Simulation summary

According to WC, InScN2 (space group P3m1) (remark: doubtful) has a hole mass (harmonic mean over directions) of 0.567 m_e.

According to revPBE+D3(BJ), Ag2ClBr (space group R-3m) (-1.5% biaxial strain parallel to (0001)) has a volume of 22 Å³ per atom.

At the r2SCAN+D3(BJ) level, ReSSe (space group P63mc) (at 1 GPa) shows a density of states within about 0.2 eV of the Fermi level of 0.889 states/eV per atom.

At the GGA-PBE level, SiGe (space group P3m1) shows a computed band gap of 0.4 eV. Measurements on Si0.5Ge0.5 (alloy, amorphous) find an optical gap of 1.43 eV (film, hydrogenated a-Si,Ge:H, about 50 at.% Ge, magnetron sputtered, Tauc plot).

According to PET-MAD-S 1.6 (machine-learned potential), rocksalt SnSb (space group Fm-3m) has a volume of 29 Å³ per atom. In experiments on SnSb (Fm-3m), the volume is 28.79 Å³/atom (diffraction).

At the GGA-PBE level, Ti4AlSiC2 (space group Pm) (at 20 GPa) shows a volume of 12 Å³ per atom.

At the HSE level, HfZr2TiO8 (space group Pm) (+3.6% shear strain between [010] and [100]) shows a computed band gap of 3.9 eV.

According to PET-OMat-S (machine-learned potential), C15 ZrMo2 (space group Fd-3m) (+1.6% equibiaxial strain in (001), other strain components zero) has an energy relative to the unstrained cell of 11.32 meV/atom and a mean in-plane stress, positive in tension of 6.007 GPa.

According to HSE06@PBE, Be4TeO7 (space group F-43m) (-1.5% biaxial strain parallel to (111)) has a computed smallest direct gap of 3.457 eV.

According to PET-OMAD-S (machine-learned potential), AuAl3 (space group Fm-3m) has an energy of formation of 0.0 eV per atom.

At the r2SCAN+rVV10 level, Lu2AsN2 (space group I4/mmm) (at 2 GPa) shows a volume of 16 Å³ per atom.

According to GGA-PBEsol, CuSiO3 (space group Imm2) has a computed band gap of 0.0 eV. When CuSiO3 (dehydrated dioptase, R-3) is measured, the band gap is 3.52 eV (powder, 300 K, UV-VIS reflectance).

At the GGA-PBE level, Ga-jadeite (NaGaSi2O6) (uniaxially strained by +2.25% along [010], zero transverse strain) shows a computed band gap of 4.0 eV.

According to LDA+U, CoNiF4 (space group Cmmm) (+1.2% biaxial strain parallel to (001)) (remark: doubtful: the cell isn't fully relaxed) has a volume of 11 Å³ per atom.

At the PBE+D3(BJ) level, 3R-MoSSe (uniaxially strained by +3% along [11-20], zero transverse strain) (remark: without LO-TO splitting) shows a top optical phonon of 430 cm⁻¹. Experimentally, MoSSe (P3m1) has a highest zone-centre phonon of 442 cm⁻¹ (film, 1 layer, 10 K, Raman).

At the MS2 level, LaRhGe3 (space group I4mm) (+3% biaxial strain in the (110) plane) shows a computed band gap of 0.0 eV. As measured, unstrained LaRhGe3 (I4mm) has a band gap of 0 eV (a metal, no gap).